First-principles data

Calculations on CaSb (P6₃/mmc) with MS-PBEl yield a V/N of 33.7 Å^3/atom.

With PET-MAD-S 1.6 (machine-learned potential), we obtain for AgAuCu₁₂Ga₂ (Imm2) a V/N of 12.6 Å^3/atom.

With PBEsol+D3(BJ), we obtain for Cs2CuAuCl6 (I4/mmm) a V/N of 25.1 Å^3/atom.

With r²SCAN+SOC, we obtain for IrRhPt₄Al₈ (P2/m) a V/N of 15.1 Å^3/atom.

Calculations on Co₂CuAl₂ (Fmmm) with MACE-MPA-0 (machine-learned potential) (remark: doubtful: it relaxed to a cell whose proportions differ from the given one's by over 8%) yield a V/N of 12.1 Å^3/atom.

With PBEsol, we obtain for SrCuSb (P6₃/mmc) a V/N of 25.1 Å^3/atom.

Experiment gives WS2 (R3m) a volume of 17.74 Å³/atom (diffraction). With r²SCAN+D3(BJ), we obtain for tungsten disulfide (WS₂) (R3̄m) a V/N of 17.9 Å^3/atom.

Calculations on Ta₃TiCu₃ (P6̄m2) with PBEsol yield a V/N of 14.8 Å^3/atom.

When ZnGeAs2 (I-42d) is measured, the volume is 22.40 Å³/atom (diffraction). With PBEsol, we obtain for ZnGeAs2 (Ama2) a V/N of 22.5 Å^3/atom.

With r²SCAN+rVV10, we obtain for CaCo₂Si₂N (I4/mmm) a V/N of 13.4 Å^3/atom.

Measurements on CdHgO2 (C2/m) find a volume of 15.04 Å³/atom (diffraction). With PBEsol, we obtain for CdHgO₂ (C2/m) a V/N of 16.5 Å^3/atom.

With PET-OMat-S (machine-learned potential), we obtain for Al₁₀As₅P₃Sb₂ (Pm) a V/N of 19.0 Å^3/atom.

Calculations on TmFe4Si2 (P42/mnm) with PBEsol yield a V/N of 12.7 Å^3/atom.

With r²SCAN, we obtain for Hf2IrGa3 (R-3m) a V/N of 16.4 Å^3/atom.

With PBEsol, we obtain for TiPd₄Al₃ (R3̄m) a V/N of 14.4 Å^3/atom.

Calculations on Mg₃Hf₃Zr (P6₃/m) with r²SCAN+SOC yield a V/N of 22.1 Å^3/atom.

Calculations on Bi₂As₂Se₃O₄ (Amm2) with SevenNet-l3i5 (machine-learned potential) yield a V/N of 18.2 Å^3/atom.

Calculations on Rb₂MnHgCl₆ (R3̄) with MACE-MPA-0 (machine-learned potential) (remark: not the ground state) yield a V/N of 28.1 Å^3/atom.

Calculations on Cs₂MgI₄ (I4/mmm) with HSE06 yield a V/N of 47.1 Å^3/atom.

Calculations on ScUCu₄Si₄ (Imma) with PET-OMat-S (machine-learned potential) yield a V/N of 15.3 Å^3/atom.

With PBEsol, we obtain for Y2Cu2O2SeS (Imma) a V/N of 15.2 Å^3/atom.

With MACE-MPA-0 (machine-learned potential), we obtain for Hf₂NiCu₃Ga₂ (P3m1) a V/N of 15.0 Å^3/atom.

Calculations on CoMg₂In₂ (P4/mmm) with r²SCAN yield a V/N of 22.8 Å^3/atom.

Calculations on TiW₆ (R3̄) with PBEsol yield a V/N of 15.6 Å^3/atom.